Computed values

When orthorhombic KCu2H3 (space group Cmcm) is calculated with hybrid DFT (HSE06), the computed band gap is 2.7 eV. We ran DFT (r2SCAN) on tetragonal FeRh4CuAl2 (space group P4/mmm) and found that its computed band gap is 0.0 eV. When hexagonal VAt3 (space group P63/mcm) is calculated with hybrid DFT (HSE06), the computed band gap is 0.0 eV. We ran DFT (r2SCAN) on trigonal TbDyO2(CN2) (space group P3m1) (remark: 4f levels left out) and found that its computed band gap is 4.3 eV. When monoclinic C6H2CdN2O4 (space group P21/c) is calculated with hybrid DFT (HSE06), the computed band gap is 4.2 eV. When hexagonal Mg2Al3B10 (space group P6/mmm) is calculated with DFT (r2SCAN), the computed band gap is 0.0 eV. When Au8Zn3Ga2 (space group Cmmm) is calculated with DFT (r2SCAN), the computed band gap is 0.0 eV. When cubic Lu2O3 is calculated with hybrid DFT (HSE06), the computed band gap is 5.4 eV. Experimentally, it has a band gap of 5.5 eV. When InBr (space group Cmcm) is calculated with hybrid DFT (HSE06), the computed band gap is 1.2 eV. As measured, it has a band gap of 2.13 eV (an indirect exciton gap, at 2 K, by wavelength-modulated absorption, on a single crystal). When Ge2As2Se5 (space group P-3m1) is calculated with hybrid DFT (HSE06), the computed band gap is 0.7 eV. We ran hybrid DFT (HSE06) on monoclinic BaSr2In2As4 (space group C2/m) and found that its computed band gap is 0.4 eV. When rhombohedral Ca3Ni3PdO8 (space group R-3m) is calculated with hybrid DFT (HSE06), the computed band gap is 2.9 eV. We ran hybrid DFT (HSE06) on monoclinic PbMn5Cl12 (space group C2/m) and found that its computed band gap is 4.7 eV. When orthorhombic ThCo2SiC (space group Cmcm) is calculated with DFT (r2SCAN), the computed band gap is 0.0 eV. When cubic Fr2NaAcBr6 (space group Fm-3m) is calculated with hybrid DFT (HSE06), the computed band gap is 5.3 eV. We ran DFT (r2SCAN) on orthorhombic BaMg5Pt2 (space group Immm) and found that its computed band gap is 0.0 eV.